{"formula": "NiPd2PtGe4", "sg": "Pm", "case": "+4.5% strain along the [001] axis, no transverse cell relaxation", "xc": "PET-OMat-S (machine-learned potential)", "energy relative to the unstrained cell [meV/atom]": 15.04, "uniaxial stress, positive in tension [GPa]": 6.399}
{"formula": "RbErS2", "sg": "R-3m", "case": "at 4 GPa", "xc": "MACE-MPA-0+D3(BJ) (machine-learned potential)", "volume [Å³/atom]": 24, "experiment": "RbErS2 (R-3m) at ambient pressure: volume = 26.67 Å³/atom (293 K, diffraction)"}
{"formula": "tetrafluoromethane phase II", "case": "1 GPa", "xc": "r2SCAN+D4", "remark": "doubtful", "hole mass (harmonic mean over directions) [m_e]": 6.956}
{"formula": "AlSc2CuO5", "sg": "P3m1", "xc": "HSE06", "theoretical smallest direct gap [eV]": 1.484}
{"formula": "ordered NaIn0.5Al0.5Se2", "sg": "I-4", "xc": "N12-SX", "electron effective mass [m_e]": 0.26}
{"formula": "YScZr6Cu4", "sg": "I4mm", "xc": "PBEsol", "density of states within about 0.4 eV of the Fermi level [states/eV per atom]": 0.874}
{"formula": "BeHgCuTe3", "sg": "Imm2", "xc": "BEEF-vdW", "remark": "doubtful: it includes the strain energy of another functional's geometry", "formation energy [eV/atom]": -0.1}
{"formula": "Ga6AlAs7", "sg": "R3m", "xc": "HSE06", "theoretical band gap [eV]": 1.5}
{"formula": "Zn2Cu9Fe", "sg": "P4/mmm", "xc": "r2SCAN", "magnetic moment [μB/atom]": 0.3}
{"formula": "Mg3N2", "sg": "P-3m1", "xc": "PET-OMAD-S (machine-learned potential)", "formation energy [eV/atom]": -0.7, "experiment": "Mg3N2 (Ia-3): formation enthalpy = -110.7 kcal/mol (from heat of explosion of lead azide-metal powder mixtures, explosion calorimetry)"}
{"formula": "Cu3Ni4Co", "sg": "P2/m", "case": "+1% (001) biaxial strain", "xc": "PET-OMat-S (machine-learned potential)", "energy relative to the unstrained cell [meV/atom]": 2.436, "mean in-plane stress, positive in tension [GPa]": 3.404}
{"formula": "Sn2ZrS6", "sg": "R-3", "xc": "rVV10", "remark": "doubtful: the gap is so narrow that the bands may be inverted", "hole mass (harmonic mean over directions) [m_e]": 0.482}
{"formula": "B2 RuV", "sg": "Pm-3m", "case": "12 GPa", "xc": "r2SCAN", "volume [Å³/atom]": 13, "experiment": "RuV (Pm-3m) at ambient pressure: volume = 13.37 Å³/atom (diffraction)"}
{"formula": "C6Al2Cl10N2Te4", "sg": "P-1", "xc": "HSE06+D3(BJ)", "remark": "doubtful", "electron effective mass [m_e]": 1.51}
{"formula": "Al4CoMnO8", "sg": "F-43m", "xc": "HSE06", "remark": "not the ground state", "magnetic moment [μB/atom]": 0.6}
{"formula": "Mg2SnO4", "sg": "I-42d", "xc": "B3LYP", "theoretical smallest direct gap [eV]": 4.165}